When HfWC2 (P-6m2) is calculated with LDA, the volume is 11.1 A^3/atom.
We ran PBE on Mg2TiSnO6 (R3) and found that its volume is 11.3 A^3/atom.
We ran PBE on AgPTe3 (C2/m) and found that its volume is 29.7 A^3/atom.
We ran r2SCAN on tetragonal chalcocite (Cu2S) and found that its volume is 14.6 A^3/atom. When it is measured, the volume is 15.02 Å³/atom (diffraction).
When Ce2O3 (P-3m1) is calculated with PBEsol, the volume is 14.8 A^3/atom. Experiment gives Ce2O3 (P321) a volume of 15.80 Å³/atom (diffraction).
We ran GFN1-xTB (tight binding) on B1 AlAs and found that its volume is 16.5 A^3/atom. Experimentally, AlAs (F-43m) has a volume of 22.67 Å³/atom (diffraction).
When KNa2SbS4 (I-42m) is calculated with PET-OMat-S (machine-learned potential), the volume is 26.1 A^3/atom.
When Li3PS2Se2 (Fmm2) is calculated with PBE, the volume is 21.6 A^3/atom.
We ran PBEsol on BaSrZrTiO6 (Pmm2) and found that its volume is 13.5 A^3/atom.
When CdP2 (Pna21) is calculated with PBE, the volume is 23.9 A^3/atom. In experiments on it, the volume is 23.07 Å³/atom (diffraction).
When SnSi2O6 (C2) is calculated with r2SCAN, the volume is 14.0 A^3/atom.
We ran PET-OMat-S+D3(BJ) (machine-learned potential) on NbSeSBr2 (P-1) and found that its volume is 24.6 A^3/atom.
When CdMgTe2 (I-42d) is calculated with revPBE+D3(BJ), the volume is 33.6 A^3/atom.
We ran PBE on breithauptite (NiSb) and found that its volume is 17.6 A^3/atom. Experiment gives it a volume of 17.22 Å³/atom (diffraction).
We ran PBEsol on spinel CaCr2O4 and found that its volume is 11.5 A^3/atom. In the lab, CaCr2O4 (Pmmn) shows a volume of 11.79 Å³/atom (diffraction).
When La2Ni3PdZn3Ge3 (P3m1) is calculated with PET-OMat-S (machine-learned potential), the volume is 17.3 A^3/atom.